Compound, Symmetry, System, Functional, Remark, Result, experimental value
orthorhombic Rh2InP(100) slab, Pmmn, 3.5 Å film, LDA, -, computed band-gap energy 0.00 eV, -
monoclinic Sr2N2F(010) slab, C2/c, 6.3 Å film, PBEsol, -, average DOS within approximately ±0.2 eV of the Fermi level 0.555 states/eV per atom, -
NaTlO2, I41/amd, "(101) surface, 8.5 Å film", HSE06, -, computed minimum direct band gap 2.527 eV, -
rhombohedral Li2MgCoN2, R3m, -, HSE06, not the ground state, max. atomic spin moment ms 2.528 Bohr magnetons, -
monoclinic Ta3Mo3CN5, P2, -, PBEsol, -, formation energy from the elements -0.87 eV per atom, -
trigonal In2TeSe, P-3m1, "sheet, 2 layers", r2SCAN+rVV10, -, EA 4.50 eV, -
rhombohedral La2BiS, R-3m, -, PET-OMat-S (machine-learned potential), -, Hill shear modulus 31.31 GPa; polycrystalline Young's modulus (Hill) 80.02 GPa; elastic stiffness c11 98.86 GPa; elastic stiffness c12 34.03 GPa; elastic stiffness c13 46.96 GPa; elastic stiffness c33 86.51 GPa, -
tetragonal Ga3Al2N2P3(100) slab, I-4m2, 7.2 Å film, HSE06, "doubtful: the cells may differ in a second way, such as a distortion that only some of them made, so their differences needn't come from the stated change", computed minimum direct band gap 1.332 eV, -
Ir3Co, R-3m, "(11-20) surface, 5.4 Å film", PBEsol, -, computed band-gap energy 0.00 eV, -
rhombohedral PbSnS2, R3m, "Br substituting for S (Br_S) (6-fold site), 1 in 14", HSE06, doubtful: it includes the strain energy of another functional's geometry, ΔE_sub 0.52 eV, -
tetragonal La2NiN2, I4/mmm, -, HSEsol, "doubtful: the average over energy may be far from the value at the Fermi level itself, and can even change the other way", average DOS within approximately ±0.4 eV of the Fermi level 0.160 states/eV per atom, -
hexagonal Mn4SnSb3, P-6m2, "neutral antisite Sb on the Mn sublattice (Sb_Mn) (next to 2 Mn, 3 Sb and 3 Sn), 32-atom cell", PBEsol, -, mean outward displacement of first-shell atoms from the defect site 0.179 angstrom; greatest distance moved by any host atom 0.250 angstrom, -
Ni2Si, -, "(100) film, about 8 Å thick, with Pt for the outermost Ni", PBEsol+DMFT, -, maximum dynamically screened moment of a d shell in the paramagnetic state 0.043 Bohr magnetons; maximum short-time (τ = 0) d-shell moment 0.974 Bohr magnetons; mass enhancement m*/m 1.153, -
tetragonal YTi2Rh2, I4/mmm, "neutral Rh vacancy (V_Rh), 25-atom cell, from the pure elements", GAM, doubtful: it includes the strain energy of another functional's geometry, E_form 2.48 eV, -
rhombohedral NiI3, R-3, "sheet, 1 layer", LDA, -, spin polarization near the Fermi level 86.77 %; max. atomic spin moment ms 0.623 Bohr magnetons, -
orthorhombic HfPtPd2(001) slab, Cmcm, 4.6 Å film, r2SCAN+SOC, -, average DOS within approximately ±0.2 eV of the Fermi level 0.515 states/eV per atom, -
orthorhombic Cd5Se2Te3(100) slab, Imm2, 6.7 Å film, PBEsol+D3(BJ), -, ionization potential (IP) 5.45 eV, -
tetragonal Pu2SbP, P4/mmm, -, PET-OMat-S (machine-learned potential), -, excess enthalpy over a mechanical mixture of Fm-3m PuSb and Fm-3m PuP 143.2 meV/atom, -
Ge2Sb4STe7, Pm, "sheet, 1 layer", HSE12s+SOC, -, computed minimum direct band gap 0.663 eV, -
monoclinic Sc3Hf2ZrN6, C2/m, -, TM, doubtful: it includes the strain energy of another functional's geometry, formation energy from the elements -2.01 eV per atom, -
tetragonal LiO, P42/mnm, "neutral O vacancy (V_O), 32-atom cell, Li-rich", r2SCAN+D3(BJ), -, E_form -2.37 eV, -
EuCo2P2, I4/mmm, "(101) surface, 10.6 Å film", r2SCAN, -, computed band-gap energy 0.00 eV, "bulk EuCo2P2 (I4/mmm): band gap = 0 eV (a metal, no gap)"
monoclinic La6AsP2Se3, C2/m, "neutral antisite P on the Se sublattice (P_Se) (site 1 of 2), 36-atom cell", r2SCAN, -, average DOS within approximately ±0.4 eV of the Fermi level 0.364 states/eV per atom, -
Y2Au3Ga4Al, C222, "Zn substituting for Ga (site 3 of 3), 1 in 12", HSE06, -, average DOS within approximately ±0.4 eV of the Fermi level 0.325 states/eV per atom, -